According to SCAN, NbO₄Ti [I4̄m2] (under +3.38% shear between [100] and [001]) has an electronic DOS in a window of about ±0.2 eV centered on the Fermi energy of 0.418 states/eV per atom, a spin polarisation of the electronic states near the Fermi level of 75.53 % and a max. atomic spin moment ms of 0.480 μ_B.

When unstrained W0.5Mo0.5S2 (alloy, P63/mmc) is measured, the band gap is 1.4 eV (photoluminescence at ambient conditions). At the GW (G0W0@PBE) level, ordered W₀.₅Mo₀.₅S₂ [P6̄m2] (+3% isotropic strain within the (0001) plane) shows a calculated band gap Eg of 0.94 eV.

According to rSCAN, a sheet of SnO2 (+2% uniaxial strain in its plane, at right angles to a shortest lattice vector) has a CBM effective mass of 0.34 m_e.

According to rev-vdW-DF2, CdMgO₄Zn₂ [P4mm] has a calculated band gap Eg of 0.00 eV.